Calculated properties

Formula	Symmetry	Functional	V/N [Å³ per atom]	experiment
AgZr3Te6	P-31m	r2SCAN meta-GGA	30.0	-
Ni4Co2O5(O2)	P-3m1	r²SCAN+U	9.4	-
Ba3Sc4O9	R-3	HSE06 hybrid DFT	14.3	-
MgZnBeTe3	P6_1	r²SCAN+rVV10	27.6	-
Al2Mo2O8(AsO4)	C2/c	r²SCAN+U	15.5	-
Tl2Ag2HfTe4	P4_2/mcm	r²SCAN+rVV10	32.4	-
SrLaAlGeO6	R3	r2SCAN meta-GGA	11.0	-
pentaniobium trisilicide	I4/mcm	r2SCAN meta-GGA	16.1	volume 16.03 Å³/atom (diffraction)